ordered Mg₀.₇₅Zn₀.₂₅Se (R3̄m) by DFT (r2SCAN) -> lattice parameter along the a axis 3.840 Å, unit cell dimension c 37.60 Å, ρ_calc 4.712 g/cc, mean nearest-neighbour distance 2.706 Å, shortest center-to-vertex distance in the Se coordination polyhedron 2.678 Å, longest center-to-vertex distance in the Se coordination polyhedron 2.736 Å
Mg₂SCl₂ (P3̄m1) by r2SCAN+D3(BJ) -> lattice parameter along the a axis 3.629 Å, unit cell dimension c 8.763 Å, ρ_calc 2.518 g/cc, mean nearest-neighbour distance 2.510 Å
CdBe₄S₂Se₃ (Imm2), -1.5% uniaxial strain along [010] by DFT (r2SCAN) -> lattice parameter along the a axis 3.658 Å, unit-cell edge length b 3.602 Å, unit cell dimension c 27.04 Å, ρ_calc 4.191 g/cc, mean nearest-neighbour distance 2.223 Å, shortest center-to-vertex distance in the Cd coordination polyhedron 2.599 Å
GeSi3C3Sn (Amm2) by DFT (r2SCAN) -> lattice parameter along the a axis 3.346 Å, unit-cell edge length b 6.881 Å, unit cell dimension c 9.744 Å, ρ_calc 4.613 g/cc, mean nearest-neighbour distance 1.974 Å
Ta₂V₃Mn (R3̄m) by DFT (r2SCAN) -> lattice parameter along the a axis 5.017 Å, unit cell dimension c 11.90 Å, ρ_calc 10.94 g/cc, mean nearest-neighbour distance 2.594 Å
Ge₂Si₃C₂ (R3m), at 2 GPa by DFT (r2SCAN) -> lattice parameter along the a axis 3.417 Å, unit cell dimension c 61.13 Å, ρ_calc 4.087 g/cc, mean nearest-neighbour distance 2.038 Å, shortest center-to-vertex distance in the Si coordination polyhedron 1.880 Å, longest center-to-vertex distance in the Si coordination polyhedron 2.382 Å
Ca₂Y₂AgAuTe₆ (Amm2), +2% biaxial strain in the (001) plane by DFT (r2SCAN) -> lattice parameter along the a axis 11.66 Å, unit-cell edge length b 4.389 Å, unit cell dimension c 14.25 Å, ρ_calc 6.051 g/cc, mean nearest-neighbour distance 2.914 Å, shortest center-to-vertex distance in the Te coordination polyhedron 2.740 Å
SnZnTe₂ (P3m1) by r2SCAN+rVV10 -> lattice parameter along the a axis 4.276 Å, unit cell dimension c 16.78 Å, ρ_calc 5.490 g/cc, mean nearest-neighbour distance 2.703 Å
Sn₄PbGeS₂Te₄ (Cm) by DFT-PBEsol -> lattice parameter along the a axis 22.03 Å, unit-cell edge length b 4.292 Å, unit cell dimension c 7.636 Å, ρ_calc 6.503 g/cc, mean nearest-neighbour distance 2.855 Å, conventional-cell β 109.9 degrees
Sn₃S₂Se₄ (P3m1) by r2SCAN+D3(BJ) -> lattice parameter along the a axis 3.771 Å, unit cell dimension c 18.40 Å, ρ_calc 5.394 g/cc, mean nearest-neighbour distance 2.655 Å, shortest center-to-vertex distance in the Sn coordination polyhedron 2.607 Å, longest center-to-vertex distance in the Sn coordination polyhedron 2.698 Å
Mg2HfO4 (C2/m) by DFT (r2SCAN) -> lattice parameter along the a axis 10.95 Å, unit-cell edge length b 3.290 Å, unit cell dimension c 5.117 Å, ρ_calc 5.468 g/cc, mean nearest-neighbour distance 1.975 Å, conventional-cell β 106.4 degrees
ordered Mg₀.₅Zn₀.₅O (P4/nmm), at 8 GPa by DFT (r2SCAN) -> lattice parameter along the a axis 2.957 Å, unit cell dimension c 8.368 Å, ρ_calc 5.522 g/cc, mean nearest-neighbour distance 2.071 Å, shortest center-to-vertex distance in the O coordination polyhedron 2.063 Å, longest center-to-vertex distance in the O coordination polyhedron 2.123 Å
ordered CdBeS₁.₅Se₀.₅ (Amm2), at 7.5 GPa by DFT (r2SCAN) -> lattice parameter along the a axis 3.610 Å, unit-cell edge length b 7.300 Å, unit cell dimension c 11.17 Å, ρ_calc 4.716 g/cc, mean nearest-neighbour distance 2.200 Å, shortest center-to-vertex distance in the S coordination polyhedron 2.092 Å
NiSn₄ (I4/mmm), -1.2% biaxial strain in the (001) plane by DFT (r2SCAN) -> lattice parameter along the a axis 4.333 Å, unit cell dimension c 12.37 Å, ρ_calc 7.632 g/cc, mean nearest-neighbour distance 2.685 Å, shortest center-to-vertex distance in the Sn coordination polyhedron 2.685 Å, longest center-to-vertex distance in the Sn coordination polyhedron 3.174 Å
CdHg3ZnSe5 (Imm2), at 8 GPa by DFT (r2SCAN) -> lattice parameter along the a axis 4.100 Å, unit-cell edge length b 4.100 Å, unit cell dimension c 29.61 Å, ρ_calc 7.835 g/cc, mean nearest-neighbour distance 2.510 Å, shortest center-to-vertex distance in the Cd coordination polyhedron 2.548 Å
Ta3Nb3As3Sb2P (C2) by DFT (r2SCAN) -> lattice parameter along the a axis 4.993 Å, unit-cell edge length b 11.88 Å, unit cell dimension c 7.855 Å, ρ_calc 9.905 g/cc, mean nearest-neighbour distance 2.612 Å, conventional-cell β 108.2 degrees
ReRh₂ (Cmcm) by DFT (r2SCAN) -> lattice parameter along the a axis 2.703 Å, unit-cell edge length b 14.19 Å, unit cell dimension c 4.341 Å, ρ_calc 15.64 g/cc, mean nearest-neighbour distance 2.662 Å, shortest center-to-vertex distance in the Rh coordination polyhedron 2.646 Å
AgNCO (Cmcm), +0.8% biaxial strain in the (010) plane by r2SCAN+D3(BJ) -> lattice parameter along the a axis 3.722 Å, unit-cell edge length b 10.87 Å, unit cell dimension c 5.872 Å, ρ_calc 4.193 g/cc, mean nearest-neighbour distance 1.433 Å, shortest center-to-vertex distance in the N coordination polyhedron 1.176 Å [experiment: AgNCO (Cmcm): a = 3.88, b = 10.752, c = 5.804 Å (crystal structure redetermination, on the paper's own axes); unstrained AgNCO (orthorhombic, Cmcm): density 4.107 g/cm³ (single crystal, X-ray density, X-ray diffraction)]
Cu2ZnSnSeTe3 (Cm), +2% biaxial strain in the (001) plane by DFT (r2SCAN) -> lattice parameter along the a axis 8.659 Å, unit-cell edge length b 8.700 Å, unit cell dimension c 7.285 Å, ρ_calc 5.805 g/cc, mean nearest-neighbour distance 2.528 Å, shortest center-to-vertex distance in the Se coordination polyhedron 2.441 Å
ScMo₅ (C2/m) by DFT (r2SCAN) -> lattice parameter along the a axis 10.16 Å, unit-cell edge length b 3.178 Å, unit cell dimension c 6.366 Å, ρ_calc 8.942 g/cc, mean nearest-neighbour distance 2.709 Å, conventional-cell β 108.5 degrees
Au3AsTe4 (I-42m), +1.5% biaxial strain in the (001) plane by DFT (r2SCAN) -> lattice parameter along the a axis 6.374 Å, unit cell dimension c 12.14 Å, ρ_calc 7.917 g/cc, mean nearest-neighbour distance 2.712 Å, shortest center-to-vertex distance in the As coordination polyhedron 2.731 Å, longest center-to-vertex distance in the As coordination polyhedron 2.731 Å
CoB (Pnma) by DFT (r2SCAN) -> lattice parameter along the a axis 5.113 Å, unit-cell edge length b 3.044 Å, unit cell dimension c 3.882 Å, ρ_calc 7.666 g/cc, mean nearest-neighbour distance 1.950 Å, shortest center-to-vertex distance in the B coordination polyhedron 1.836 Å [experiment: a = 5.243, b = 3.037, c = 3.948 Å (diffraction, on the paper's own axes), density 7.32 g/cm³ (theoretical density)]
BeGaAlSe₄ (I4̄), +0.8% biaxial strain in the (001) plane by hybrid DFT (HSE06) -> lattice parameter along the a axis 5.476 Å, unit cell dimension c 10.60 Å, ρ_calc 4.406 g/cc, mean nearest-neighbour distance 2.296 Å, shortest center-to-vertex distance in the Al coordination polyhedron 2.410 Å, longest center-to-vertex distance in the Al coordination polyhedron 2.410 Å
ordered Na₀.₅Li₁.₅BeS₂ (Cm), at 4 GPa by hybrid DFT (HSE06) -> lattice parameter along the a axis 11.48 Å, unit-cell edge length b 5.169 Å, unit cell dimension c 5.607 Å, ρ_calc 2.173 g/cc, mean nearest-neighbour distance 2.240 Å, shortest center-to-vertex distance in the S coordination polyhedron 2.070 Å
Nb₂AuC (R3̄m), +1% biaxial strain in the (10-10) plane by DFT (r2SCAN) -> lattice parameter along the a axis 3.153 Å, unit cell dimension c 21.00 Å, ρ_calc 10.78 g/cc, mean nearest-neighbour distance 2.364 Å, shortest center-to-vertex distance in the Nb coordination polyhedron 2.169 Å, longest center-to-vertex distance in the Nb coordination polyhedron 2.186 Å
SrRhSn (P4/nmm), +2% uniaxial strain along [110] by DFT (r2SCAN) -> lattice parameter along the a axis 4.585 Å, unit cell dimension c 7.435 Å, ρ_calc 6.573 g/cc, mean nearest-neighbour distance 2.878 Å, shortest center-to-vertex distance in the Sr coordination polyhedron 3.266 Å, longest center-to-vertex distance in the Sr coordination polyhedron 3.409 Å
Rb₂NaGaI₄ (P2/m), at 4 GPa by DFT (r2SCAN) -> lattice parameter along the a axis 7.923 Å, unit-cell edge length b 4.521 Å, unit cell dimension c 8.276 Å, ρ_calc 4.547 g/cc, mean nearest-neighbour distance 3.196 Å, shortest center-to-vertex distance in the I coordination polyhedron 3.105 Å
Nb₆CN₅ (R32) by DFT (r2SCAN) -> lattice parameter along the a axis 5.144 Å, unit cell dimension c 17.20 Å, ρ_calc 8.085 g/cc, mean nearest-neighbour distance 2.232 Å
CrB-type YSi (Cmcm) by DFT (r2SCAN) -> lattice parameter along the a axis 4.287 Å, unit-cell edge length b 10.56 Å, unit cell dimension c 3.838 Å, ρ_calc 4.471 g/cc, mean nearest-neighbour distance 2.728 Å [experiment: a = 4.25 Å (on the paper's own axes), density 4.54 g/cm³ (BCr type)]
Ga₂Sb (P6₃/mmc), +2.4% uniaxial strain along [0001] by DFT (r2SCAN) -> lattice parameter along the a axis 5.004 Å, unit cell dimension c 6.157 Å, ρ_calc 6.496 g/cc, mean nearest-neighbour distance 2.952 Å, shortest center-to-vertex distance in the Ga coordination polyhedron 2.889 Å, longest center-to-vertex distance in the Ga coordination polyhedron 3.274 Å
ordered SrCaMgAs₀.₅P₁.₅ (Cm) by hybrid DFT (HSE06) -> lattice parameter along the a axis 16.77 Å, unit-cell edge length b 4.300 Å, unit cell dimension c 7.008 Å, ρ_calc 3.102 g/cc, mean nearest-neighbour distance 2.763 Å, conventional-cell β 90.13 degrees
Sb2S2Te (Cm) by rVV10 -> lattice parameter along the a axis 7.113 Å, unit-cell edge length b 4.108 Å, unit cell dimension c 9.806 Å, ρ_calc 5.199 g/cc, mean nearest-neighbour distance 2.877 Å, average distance d_avg from Sb to the 6 nearest atoms 2.917 Å